crystal; symmetry; case; theory; remark; result; measured
trigonal Hf1 N2 Pb1; #156; -; PBE+D3(BJ); without LO-TO splitting; maximum zone-center phonon frequency (no LO-TO splitting) 715 cm-1; -
hexagonal Re1 S4 Se4 V3; #187; -; LDA; doubtful: it includes the strain energy of another functional's geometry; ΔHf -0.75 eV atom⁻¹; -
Re1 Te2; -; free-standing 2D crystal; PET-OMat-S (machine-learned potential); without LO-TO splitting; maximum zone-center phonon frequency (no LO-TO splitting) 222 cm-1; -
orthorhombic Ge3 Hf1 O8; #71; -0.75% uniaxial deformation along [010]; PBEsol; -; "a 5.985 Å; unit-cell parameter b 6.297 Å; lattice parameter c 6.483 Å; density 7.128 g/cm^3; mean NN distance 1.909 Å; minimum distance from O to its nearest neighbors 1.877 Å"; -
monoclinic O5 Ta2; #8; +4.5% uniaxial deformation along [001]; PBE; -; "maximum first-shell Ta–neighbour separation r_max 2.286 Å; mean strain normal to the load axis -1.005 %"; -
cubic Cu4 Sc1 Y3; #229; biaxial ε∥ = -1.5%, (001) plane; LDA; -; calculated electronic band gap 0.00 eV; -
orthorhombic Pt1 Sn4; #68; biaxial ε∥ = +1%, (001) plane; PBEsol; -; "a 6.489 Å; unit-cell parameter b 11.48 Å; lattice parameter c 6.372 Å; density 9.376 g/cm^3; mean NN distance 2.791 Å; minimum distance from Sn to its nearest neighbors 2.791 Å"; Pt1 Sn4 (Ccce): a = 6.426, b = 11.381, c = 6.397 Å (diffraction, on the paper's own axes)
fluorite-type CoSi2; #225; -; LDA; -; "DOS near EF (about ±0.2 eV) 0.331 states/eV per atom; mean magnitude of the group velocity on the Fermi surface 7.683 10⁵ m/s"; -
monoclinic Be3 Cd4 Se1 Te6; #8; -; PBEsol; -; "density 5.678 g/cm^3; mean NN distance 2.512 Å; a 14.16 Å; unit-cell parameter b 4.237 Å; lattice parameter c 12.96 Å; β angle of the conventional unit cell 96.47 deg"; -
orthorhombic Br2 Cl1 P1 Sc2; #47; biaxial ε∥ = +2%, (010) plane; PBE; -; V/N 25.8 Å³/atom; -
trigonal Cd3 S1 Se1 Te1; #156; -; TPSS; -; calculated electronic band gap 0.20 eV; -
orthorhombic Fe4 Ni1; #69; -; EAM (force field); -; lowest optical phonon frequency at Γ (imaginary shown as negative) 27.85 cm-1; -
Al3AsSb2; P3m1; -; MACE-MPA-0 (machine-learned potential); -; lowest optical phonon frequency at Γ (imaginary shown as negative) 49.92 cm-1; -
Cu2ZnSnS4; I-4; -2% uniaxial strain along [001]; PET-OMat-S (machine-learned potential); -; "strain energy 1.132 meV/atom; stress along the uniaxial loading direction (positive for tension) -0.875 GPa"; -
rhombohedral Bi1 K1 Te2; #166; -; HSE06@PBE; -; calculated minimum direct energy gap 1.781 eV; -
orthorhombic Cd1 S1 Se4; #31; +1.6% uniaxial deformation along [100]; HSE06@PBE; -; calculated electronic band gap 1.34 eV; -
Hf1 S1 Te1; -; free-standing 2D crystal; PBEsol; doubtful; work function φ 4.68 eV; -
orthorhombic Bi1 O6 Pb2 Ta1; #38; -2.25% biaxial strain in (001), no Poisson relaxation; PBE; -; me* 0.49 mₑ; -
monoclinic ordered Hg0.25Zn0.75S0.5Se0.5; #8; +1.5% uniaxial deformation along [100]; PBEsol; -; V/N 22.3 Å³/atom; -
rhombohedral Ge1 Hf1 Mg2 O6; #146; in the unit cell of Mg2TiGeO6; LDA; -; "mean NN distance 1.912 Å; average Hf-site bond length (6 nearest neighbors) 2.053 Å"; -
cubic Cu1 Pt7; #225; -; PET-OMat-S (machine-learned potential); -; K0 216 GPa; -
rhombohedral ordered Mg0.5Zn0.5O; #166; -; AM05; -; V/N 9.6 Å³/atom; -
orthorhombic As1 Ca3 N1; #62; -; HSE06@PBE; -; calculated electronic band gap 1.91 eV; -
tetragonal Hf1 O6 Pb2 Sn1; #107; -; SevenNet-l3i5 (machine-learned potential); -; V/N 14.4 Å³/atom; -